Simulation summary

compound  symmetry  case  method  remark  result  expt.
trigonal In3Al3PAs5  P3m1  -  HSE06  -  theoretical band gap Eg 1.46 eV  -
cubic Mg2LuAg  F-43m  on the lattice of Mg2LaAg  vdW-DF-C09  -  DOS near EF (about ±0.2 eV) 0.689 states/eV per atom; Fermi velocity averaged over the Fermi surface 5.200 10⁵ m/s  -
tetragonal RuRh4Al5  P4/mmm  -  optB88-vdW  -  DOS near EF (about ±0.2 eV) 0.244 states/eV per atom  -
tetragonal AgCuTlInS4  I-4  on the lattice of AgCuTlInSe4  PET-OMat-S (machine-learned potential)  without LO-TO splitting  highest-frequency Γ mode without LO–TO splitting 237 cm^-1  -
rhombohedral SrGa2H6  R3m  on the lattice of RaGa2H6  PET-MAD-S 1.6+D3(BJ) (machine-learned potential)  without LO-TO splitting  highest-frequency Γ mode without LO–TO splitting 1804 cm^-1  -
cubic CaLaPdGa  F-43m  -  HSEsol  -  bulk modulus K 61 GPa  -
monoclinic Cu2HgSnS3Te  Cm  -  PET-MAD-S 1.6 (machine-learned potential)  -  bulk modulus K 61 GPa  -
BeTe  P42/mnm  -  G0W0+BSE  -  median optical transition energy E_med 5.435 eV  -
orthorhombic Hf3MoCN3  Amm2  -  PBEsol  -  cell volume per atom 11.2 Å³ per atom  -
hexagonal AuCuGa2O4  P-6m2  -  PET-MAD-S 1.6 (machine-learned potential)  -  elastic stiffness constant C44 32.72 GPa; ν_VRH 0.334; longitudinal sound velocity vl (polycrystalline) 5.445 km s⁻¹; polycrystalline shear wave velocity 2.719 km s⁻¹; Debye temperature from elastic constants 402.5 K  -
cubic Mg4SiGeO8  F-43m  -  PBEsol  -  enthalpy of formation -2.61 eV/atom  -
monoclinic FeRu2Co3Ga6  C2/m  -  r2SCAN+rVV10  -  enthalpy of formation -0.19 eV/atom  -
orthorhombic Sr2Au3Ga  Pmm2  -  PET-OMAD-S (machine-learned potential)  -  bulk modulus K 54 GPa  -
Mg2SiTe2Se2  Fmm2  -  r2SCAN+D4  -  CBM effective mass 0.66 m_0  -
In4GaAsSb4  Imm2  at 1.5 GPa  HSE06  -  theoretical Eg (direct) 0.356 eV  -
rhombohedral HgSbP  R3m  -  LDA  doubtful: it includes the strain energy of another functional's geometry  enthalpy of formation 0.15 eV/atom  -
Ba2ErSbO6  Fm-3m  -  r2SCAN  -  net magnetization 0.30 Bohr magnetons per atom  -
Fe6Ga3Al2V  Immm  -  PBEsol+DMFT  -  maximum PM-phase persistent d-shell moment 0.502 μ_B; largest unscreened (instantaneous) d-shell local moment 1.752 μ_B; quasi-particle mass in units of the bare band mass 1.613  -
monoclinic LaYRh2  Pm  -  MACE-MPA-0 (machine-learned potential)  -  cell volume per atom 22.8 Å³ per atom  -
VIr3  Pm-3m  -  r2SCAN  -  cell volume per atom 13.9 Å³ per atom  volume = 13.85 Å³/atom (diffraction)
tetragonal LaGa2Al2  I4/mmm  -  r2SCAN  -  a 4.256 Å; c 11.20 Å; theoretical density 5.441 g/cm^3; mean nearest-neighbor separation 2.721 Å  a = 4.276, c = 11.16 Å (BaAl4 type, approximate composition, end of homogeneity range)
rhombohedral HfV2C2  R-3m  -  TPSS  -  enthalpy of formation -0.66 eV/atom  -
tetragonal H4NI  P4/nmm  -  PBEsol+D3(BJ)  -  softest optical mode frequency at q = 0 (negative if unstable) 56.76 cm^-1  -
orthorhombic LaCuAl3  Fmm2  -  PBEsol  -  cell volume per atom 19.2 Å³ per atom  -
hexagonal KScO2  P63/mmc  on the lattice of RbScO2  r2SCAN  -  mean nearest-neighbor separation 2.341 Å; mean distance between the potassium site and the 6 closest atoms 2.817 Å  -
tetragonal In2BSb3  I-4m2  -  PET-OMAD-S (machine-learned potential)  -  enthalpy of formation 0.27 eV/atom  -
rhombohedral Cd2GaBiO6  R3  on the lattice of Cd2AlBiO6  HSE06  without LO-TO splitting  highest-frequency Γ mode without LO–TO splitting 715 cm^-1  -
tetragonal CdSiN2  I-42d  +2.4% biaxial strain in the (001) plane  r2SCAN+D4  -  elastic strain energy 8.593 meV per atom; mean in-plane stress (negative in compression) 4.820 GPa  -
orthorhombic InAl4P3As2  Imm2  -  r2SCAN  -  cell volume per atom 22.4 Å³ per atom  -
Li4Ag3AuS4  C2/m  -  r2SCAN  -  enthalpy of formation -0.84 eV/atom  -
Ce2N2S  P-3m1  -  PET-OMat-S (machine-learned potential)  without LO-TO splitting  highest-frequency Γ mode without LO–TO splitting 462 cm^-1  -
ScSeCl  F-43m  -  PBEsol  doubtful  mean electronic dielectric constant ε∞ 8.497; long-wavelength index of refraction (isotropic average) 2.915  -